At the PBEsol level, a two-dimensional structure of VW<sub>2</sub>S<sub>3</sub>Se<sub>3</sub> (on the lattice of NbW2S3Se3) (remark: doubtful) shows a work function of 5.51 eV.
According to LDA, ordered Si<sub>0.5</sub>Ge<sub>0.25</sub>Sn<sub>0.25</sub> (P-4m2, #115) (+1.5% biaxial strain in the (001) plane) has an atomic volume of 24.2 Å^3/atom.
According to MACE-MPA-0 (machine-learned potential), TaNb<sub>2</sub>CN<sub>2</sub> (P3m1, #156) (+0.5% biaxial strain in the (0001) plane) has an E(ε) − E(0) of 1.168 meV/atom and a half-trace of the in-plane stress tensor (compression negative) of 3.330 GPa.
At the PBEsol level, Li<sub>3</sub>Ni<sub>3</sub>TeO<sub>8</sub> (R-3m, #166) (-1.6% biaxial strain in the (0001) plane) shows a strain along the (0001) plane normal of 0.860 %.
At the MACE-MPA-0 (machine-learned potential) level, Sr<sub>2</sub>ZrGeO<sub>6</sub> (Amm2, #38) shows an E<sub>f</sub> of -2.85 eV per atom.
At the LDA level, ordered Sc<sub>0.5</sub>In<sub>0.5</sub>N (Pmn2<sub>1</sub>, #31) (+1.6% uniaxial strain along [001]) shows an electron effective mass of 0.36 m_e.
According to MACE-MPA-0 (machine-learned potential), the zirconium tantalum nitride ZrTaN<sub>2</sub> (P-3m1, #164) has a bulk elastic modulus of 295 GPa.
According to r²SCANh, CdZnSSe (Pmm2, #25) has a calculated energy band gap of 1.96 eV. In experiments on Cd0.5Zn0.5S0.5Se0.5 (wurtzite, P63mc), the band gap is 2.45 eV (film, 300 K, optical transmission).